[DFT-PBEsol] AgCrS2 (R3m, no. 160), neutral Ag monovacancy, 28 atoms/cell: cell spin magnetic moment = 20 μB, highest spin magnetic moment among all atomic sites = 2.554 μB
[DFT-PBE] Ta3NbN4O4 (Cm) (remark: doubtful): harmonic mean of the directional hole effective masses = 1.240 m₀
[DFT-PBE] Si, (1 1 1) surface plane, H-passivated thin film, t = 9.4 Å: ionization energy = 4.87 eV
[DFT-PBE] ordered AlAs0.75Sb0.25 (R3m, no. 160): effective mass of electrons = 0.10 m₀
[DFT-r2SCAN] BaPbNb2O6 (P4/mmm, no. 123): density of states within about 0.4 eV of the Fermi energy = 0.277 states/eV per atom
[DFT-PBEsol] ordered AlP0.5As0.5 (R3m, no. 160), (11-20) surface plane, 11.8 Å slab: ionization energy = 5.51 eV
[DFT-PBE] Mg6Al2ScGaO12 (Pm, no. 6) (remark: doubtful: it includes the strain energy of another functional's geometry): E_f = -2.57 eV/atom
[DFT-r2SCAN] zinc-blende AlAs (F-43m), (110) surface, 18.1 Å film: ionization energy = 5.61 eV; vs lab value: AlAs (F-43m): ionisation energy = 6 eV
[DFT-r2SCAN] TaSi2 (I4/mmm, no. 139), (0 0 1) surface plane, 4.1 Å slab: density of states within about 0.2 eV of the Fermi energy = 0.656 states/eV per atom
[DFT (LDA)] wurtzite ZnTe (P6_3mc, no. 186), (11-20) surface plane, 6.4 Å slab: ionization energy = 5.67 eV; vs lab value: ZnTe (phase not stated): ionisation energy = 5.76 eV (photothreshold)
[DFT-PBEsol] CsTaTe3 (P6_3/mmc, no. 194), (10-10) surface plane, 13.8 Å slab: surface energy per unit area = 0.11 J/m²
[DFT-r2SCAN] ordered In1.5Al0.5O3 (R3, no. 146), substitutional Ge impurity at the In site (site 1 of 3), substitution level 1/12 (remark: doubtful: it includes the strain energy of another functional's geometry): energy of substitution = 2.07 eV
[DFT-PBE] Rb2SnBrCl5 (I4mm, no. 107): density ρ = 3.090 g/cc, mean distance to the closest neighbouring atom = 2.772 Å, a-axis lattice constant = 7.470 Å, c lattice constant = 10.53 Å, average nearest-neighbor distance for chlorine atoms = 2.477 Å, average nearest-neighbor distance for bromine atoms = 2.633 Å
[rVV10] ordered FeS0.5Se0.5 (P2_1/m, no. 11), sheet, 2-layer slab (remark: doubtful): mean distance to the closest neighbouring atom = 2.208 Å, thickness excluding van der Waals radii = 8.207 Å, avg. interlayer spacing = 5.344 Å
[DFT-PBEsol] ordered Sn0.5Si1.5GeN4 (Pm, no. 6): effective mass of electrons = 0.37 m₀
[r2SCAN+D3(BJ)] Ta2CN (P3m1), neutral Ta vacancy (next to 3 C and 1 N), 36-atom cell: density of states within about 0.4 eV of the Fermi energy = 0.389 states/eV per atom
[DFT-PBE] ordered In0.25Al0.75, (0001) film, ~8 Å thick, outermost In replaced by Y: mean distance to the closest neighbouring atom = 2.879 Å, thickness excluding van der Waals radii = 4.862 Å, substituent–host NN distance in the slab = 2.964 Å
[DFT-PBEsol] PtCoO2 (R-3m), (11-20) surface, 7.0 Å film: mean distance to the closest neighbouring atom = 1.885 Å, slab thickness between the outermost nuclei = 5.590 Å, minimum distance between any two atoms = 1.838 Å
[DFT-PBE] Ni2TiO4 (Fd-3m, no. 227), substitutional Al impurity at the Ti site, 25% Al substitution: cell spin magnetic moment = 15 μB, highest spin magnetic moment among all atomic sites = 1.480 μB
[HSE06@PBE] ordered Sn0.25Si0.25Ge0.5O2 (C2, no. 5): calculated band gap = 4.77 eV
[HSE03] Ge, (1 1 1) surface plane, H-passivated thin film, t = 6.7 Å: EA = 3.83 eV
[DFT-PBEsol] PtTe (R-3m, no. 166), (10-11) surface plane, 6.8 Å slab: surface energy per unit area = 0.68 J/m²
[DFT-PBE] alpha-LiGaO2, (11-20) surface plane, 7.3 Å slab (remark: doubtful: it includes the strain energy of another functional's geometry): surface energy per unit area = 1.49 J/m²
[PBE+D3(BJ)] Ga2TeSe (P63mc), sheet, 2 layers: mean distance to the closest neighbouring atom = 2.518 Å, thickness excluding van der Waals radii = 13.09 Å, avg. interlayer spacing = 8.175 Å
[DFT-PBE] PbCdF4 (R-3m, no. 166): isotropic shear modulus μ (Hill approximation) = 19.62 GPa, polycrystalline Young's modulus (Hill) = 54.34 GPa, C11 = 95.48 GPa, C12 = 68.15 GPa
[DFT-r2SCAN] CaCd2P2 (P-3m1, no. 164), substitutional Se impurity at the P site, substitution level 1/12: calculated largest gap near EF = 1.222 eV, calculated HOMO-LUMO energy gap ΔEHL = 0.000 eV; vs lab value: undoped CaCd2P2 (P-3m1): band gap = 1.58 eV (powder, photoluminescence)
[DFT-PBEsol] theta-Al2O3 (C2/m), (100) surface, 17.2 Å film: surface energy per unit area = 0.77 J/m²; vs lab value: Al2O3 (phase not stated): mean surface energy = 0.9 J/m²
[r2SCAN+D4] ordered Bi2Se2.5S0.5 (Pm, no. 6): E_f = -0.44 eV/atom
[r2SCAN+D3(BJ)-ATM] ordered Sn0.5Ge0.5O2 (Cmmm, no. 65), neutral Sn monovacancy, 24-atom cell, chemical potentials of the pure elements: formation enthalpy = 12.07 eV
[DFT-PBEsol] AgCuAl (P3m1, no. 156), (11-20) surface plane, 4.2 Å slab: mean distance to the closest neighbouring atom = 2.535 Å, slab thickness between the outermost nuclei = 2.896 Å, minimum distance between any two atoms = 2.400 Å
[r2SCAN+D3(BJ)] Sb4Se3Te3 (Cm), sheet, 3 layers (remark: doubtful): ionization energy = 4.58 eV
[DFT-PBEsol] TaMoS3Te (P3m1, no. 156), substitutional In impurity at the Ta site, substitution level 1/4: density of states within about 0.4 eV of the Fermi energy = 0.271 states/eV per atom